formula, space group, system, theory, average volume per atom [Å^3/atom], measured
LiTlSnSb2, "P-4m2, No. 115", -, WC, 34, -
Cd3STe2, "P3m1, No. 156", -, PBE, 33, -
arsenic pentafluoride, "I4/m, No. 87", -, PBE+D3(BJ), 14, AsF5 (P63/mmc): volume = 15.42 Å³/atom (diffraction)
Ti5Al2C3 MAX phase, -, -, PBEsol, 13, -
Mg4CaO5, Immm, -, LDA, 10, -
In6AlAs4Sb3, "R3m, No. 160", +2% biaxial strain in the (0001) plane, PBEsol, 31, -
α-Zr, P63/mmc, -1.2% biaxial strain in the (0001) plane, PET-MAD-S 1.6 (machine-learned potential), 23, unstrained Zr (P63/mmc): volume = 23.28 Å³/atom (diffraction)
Nb2AsP, "Cm, No. 8", -, PET-OMAD-S (machine-learned potential), 16, -
In3GaN4, "Pm, No. 6", +1% biaxial strain in the (001) plane, r²SCAN, 15, -
Al4PN3, "P-43m, No. 215", -, r²SCAN, 13, -
IrCu2Al6, "I4/mmm, No. 139", at 3 GPa, PET-MAD-S 1.6 (machine-learned potential), 16, -
Pb2MnHgO4, "P4/mmm, No. 123", at 5 GPa, PBE, 16, -
Ba2RuNbO6, "P4/mmm, No. 123", +3% biaxial strain in the (110) plane, PBEsol, 14, -
FePt2Ni3, "P4/mmm, No. 123", +2% biaxial strain in the (001) plane, PBEsol, 12, -
SnGe3, R3m, -0.5% uniaxial strain along [11-20], r²SCAN, 26, -
H2PtO2, P-3m1, -, LDA+U, 8, -
MgSnO2, "P4mm, No. 99", -, r2SCAN+rVV10, 17, -
Mo3ReS6Se2, "Cm, No. 8", -2.25% biaxial strain in the (100) plane, PBE+D3(BJ), 17, -
Na4VF7, "P1, No. 1", -, PBE+U, 17, -
Tl4Ga4SSe7, Pm, +1% biaxial strain in the (001) plane, r2SCAN+rVV10, 27, -
wurtzite gallium(III) phosphide, -, -, PBE, 21, GaP (F-43m): volume = 20.24 Å³/atom (diffraction)
Nb4TaN5, R-3m, -, LDA, 10, -
rhombohedral antimony, -, -, PBEsol, 30, volume = 30.20 Å³/atom (diffraction)
NiPtAu2, "P-6m2, No. 187", -, MACE-MPA-0 (machine-learned potential), 16, -
CdZn3S3Se, Cm, -0.8% biaxial strain in the (001) plane, PET-MAD-S 1.6 (machine-learned potential), 22, -
Pb2HfRuO6, "P4/mmm, No. 123", -, MACE-MPA-0 (machine-learned potential), 14, -
orthorhombic ruthenium ditelluride, -, -, PBEsol, 22, volume = 22.66 Å³/atom (diffraction)
Li2TaNbO6, "R3, No. 146", -, PET-OMat-S (machine-learned potential), 11, -
HfTa2MoC4, "R3m, No. 160", -3% uniaxial strain along [1-100], PBEsol, 11, -
AuBiSn2, P-3m1, -, PBEsol, 27, -
CaCdLi10, "P6/mmm, No. 191", -, PET-OMAD-S (machine-learned potential), 22, -
IrCu, "R-3m, No. 166", -, PBEsol, 13, -